Simulation summary

Crystal & Space group & Case & Functional & G0W0-corrected r2SCAN minimum direct band gap [eV] & Smallest vertical gap minus band gap by single-shot GW on r2SCAN orbitals [eV] & experiment \\
\hline
Mg(CN)$_2$ & #215 & - & G0W0 from r2SCAN & 11.32 & 0.13 & - \\
α-LiAlO$_2$ & - & - & G0W0 from r2SCAN & 10.21 & 0.11 & - \\
chalcopyrite ZnGeN$_2$ & - & start: r²SCAN & G0W0 from r2SCAN & 3.21 & 0.00 & ZnGeN2 (Pna21): band gap = 3.2 eV (powder, diffuse reflectance at room temperature) \\
Mg$_2$Hf$_5$O$_{12}$ & #1 & start: r²SCAN & G0W0 from r2SCAN & 6.84 & 0.06 & - \\